Computed values

Formula & Space group & experimental value & Theory & Result \\
\hline
Pt$_{8}$Al & I4/mmm & - & DFT (r2SCAN) & ρλ product along the least favorable axis 7.18 ×10⁻¹⁶ Ω m² \\
Rb$_{3}$KHg$_{2}$F$_{9}$ & P-3m1 & - & DFT (r2SCAN) & total DOS at the Fermi energy calculated with SOC 0.19 per eV per atom \\
UAu2Si2 & P4/nmm & UAu2Si2 (I4/mmm): band gap 0 eV (a metal, no gap) & hybrid DFT (HSE06) & calculated VBM–CBM gap 0.0 eV \\
NiAuAl & I4mm & - & DFT (r2SCAN) & CIELAB lightness 78; CIELAB red-green coordinate a* 7; colour coordinate b* 15; CIE 1976 a,b chroma 17 \\